zinc-blende GeC (space group F-43m)
functional: GW (G0W0@PBEsol)
theoretical band gap: 2.31 eV

Hg2Cd2S3Se (space group P3m1)
functional: Stillinger-Weber (force field)
lowest q = 0 optical phonon frequency ν_opt (minus sign if imaginary): 42.43 cm-1

HfZrS4 (space group P21/m)
functional: DFT-PBE
theoretical Eg^dir: 0.941 eV

PtNi3SiGe3 (space group Pm), -2.4% biaxial strain in the (001) plane
functional: PET-OMat-S (machine-learned potential)
strain energy: 10.20 meV per atom
average of the two in-plane principal stresses (tension taken as positive): -4.935 GPa

RbCuH2O2 (space group C2)
functional: PBEsol+D3
CBM effective mass: 0.78 m0

YTlTe2 (space group I4/mcm)
functional: PET-MAD-S 1.6 (machine-learned potential)
average volume per atom: 36.2 Å³ per atom

FePb2TaO6 (space group Fm-3m), (111) in-plane biaxial strain of +2%, no out-of-plane cell relaxation
functional: DFT-PBEsol
remark: doubtful
highest spin moment of any atom: 4.008 Bohr magnetons
strain energy: -41.23 meV per atom
experiment: unstrained FePb2TaO6 (alloy, R3m): ordered moment = 3.08 μB (for Fe, 10 K, neutron powder diffraction)

L10 NiFe, Cmmm symmetry prior to relaxation
functional: DFT-PBE
density of states N(E) averaged over approximately EF ± 0.2 eV: 0.633 states/eV per atom
mean magnitude of the group velocity on the Fermi surface: 4.685 10⁵ m/s
spin polarization near the Fermi level: -45.23 %
highest spin moment of any atom: 2.639 Bohr magnetons
relative energy vs. the P4mm polymorph: -23.46 meV per atom
experiment: NiFe (alloy, Fm-3m): ordered moment = 2.6 μB (for Fe, neutron diffuse scattering)

hexagonal rubidium antimonide (space group P63/mmc)
functional: DFT-r2SCAN
remark: doubtful
hole effective mass (harmonic mean over directions): 1.369 m0

SrCd2Sb2 (space group P-3m1), lattice fixed to that of BaCd2Sb2
functional: DFT-PBE
mean distance to the closest neighbouring atom: 3.067 Å
mean distance between the strontium site and the 6 closest atoms: 3.498 Å

Ta2NbC3 (space group I4/mmm), strained +3% in shear between [100] and [001]
functional: DFT-PBEsol
theoretical band gap: 0.00 eV

Rb2CaHfSe4 (space group C2/m), uniaxially strained by +1.2% along [100]
functional: DFT-PBEsol
a-axis length: 15.97 Å
unit cell dimension b: 4.028 Å
unit cell dimension c: 7.201 Å
density: 5.139 g/cm³
mean distance to the closest neighbouring atom: 2.877 Å
smallest first-neighbour distance of rubidium: 3.350 Å

Ge2BiSb3Te8 (space group R3m), (0001) in-plane biaxial strain of +1.5%
functional: rev-vdW-DF2
(0001) out-of-plane strain: -1.631 %

NbFeP (space group F-43m)
functional: BLYP
CBM effective mass: 0.30 m0

GeSiO4 (space group Cmmm), 6 GPa
functional: DFT-PBEsol
average volume per atom: 8.4 Å³ per atom

calcite-type iron carbonate
functional: DFT-r2SCAN
remark: not the ground state
density: 4.013 g/cm³
mean distance to the closest neighbouring atom: 1.459 Å
a-axis length: 4.691 Å
unit cell dimension c: 15.09 Å
mean distance between the iron site and the 6 closest atoms: 2.127 Å
experiment: density = 3.9 g/cm³ (siderite, given as specific gravity), a = 4.693, c = 15.386 Å (siderite)

MoCo (space group R-3m)
functional: DFT (LDA)
remark: not the ground state
magnetic moment per atom: 0.09 μB/atom

defect chalcopyrite cadmium gallium selenide
functional: DFT-r2SCAN
hole effective mass (harmonic mean over directions): 0.383 m0

Ga4Al2N3As3 (space group P3m1), (0001) in-plane biaxial strain of -3%, no out-of-plane cell relaxation
functional: PET-MAD-S 1.6 (machine-learned potential)
strain energy: 21.91 meV per atom
average of the two in-plane principal stresses (tension taken as positive): -7.650 GPa

TaSbO5 (space group I4mm)
functional: DFT-HSE06
theoretical band gap: 3.71 eV

Ca2BiNbO6 (space group Amm2)
functional: DFT-r2SCAN
density: 3.778 g/cm³
mean distance to the closest neighbouring atom: 2.001 Å
a-axis length: 7.421 Å
unit cell dimension b: 5.958 Å
unit cell dimension c: 9.504 Å
mean distance between the calcium site and the 5 closest atoms: 2.354 Å

B2O3 (space group R-3c), +3% biaxial strain in the (0001) plane
functional: DFT-r2SCAN
remark: doubtful
hole effective mass (harmonic mean over directions): 2.018 m0

In3AlP4 (space group I-43m)
functional: DFT-PBEsol
E_f: 0.10 eV atom⁻¹

SrN2 (space group I4/mmm)
functional: DFT-PBEsol
average volume per atom: 14.8 Å³ per atom

Ruddlesden-Popper Ba2ZrO4 (space group I4/mmm)
functional: CHGNet 0.3.0 (machine-learned potential)
elastic modulus C44: 34.70 GPa
Voigt-Reuss-Hill Poisson ratio ν_VRH: 0.307
longitudinal wave velocity of the polycrystalline aggregate: 5.234 km s⁻¹
transverse wave speed cT in a polycrystalline solid: 2.760 km s⁻¹
Debye temperature (elastic): 353.4 K

GeGa2Te4 (space group R3m), (0001) in-plane biaxial strain of +1.6%, no out-of-plane cell relaxation
functional: DFT (LDA)
remark: doubtful
density of states N(E) averaged over approximately EF ± 0.2 eV: 0.253 states/eV per atom

Cd3HgS4 (space group P3m1)
functional: DFT-PBEsol
density: 5.531 g/cm³
mean distance to the closest neighbouring atom: 2.530 Å
a-axis length: 4.140 Å
unit cell dimension c: 13.47 Å
mean distance between the sulfur site and the 4 closest atoms: 2.532 Å

La2YAlO6 (space group P4/mmm)
functional: MACE-MPA-0 (machine-learned potential)
remark: without LO-TO splitting
ω_max(Γ): 795 cm-1

rutile germanium dioxide, (001) in-plane biaxial strain of -1%
functional: DFT-PBEsol
strain energy: 2.243 meV per atom
average of the two in-plane principal stresses (tension taken as positive): -3.755 GPa

Ti2NbMoSi4 (space group Pmm2)
functional: MS2
E_f: -0.32 eV atom⁻¹

SnGeO4 (space group Cmmm)
functional: DFT-PBEsol
theoretical band gap: 0.97 eV

ZnS (zinc sulfide) (space group P63mc), 12 GPa, relaxed from P63mc
functional: DFT-PBEsol
density: 4.729 g/cm³
mean distance to the closest neighbouring atom: 2.230 Å
smallest separation between any zinc atom and another atom: 2.228 Å
experiment: ZnS (phase not stated) at ambient pressure: density = 4 g/cm³ (powder, typical pigment grade)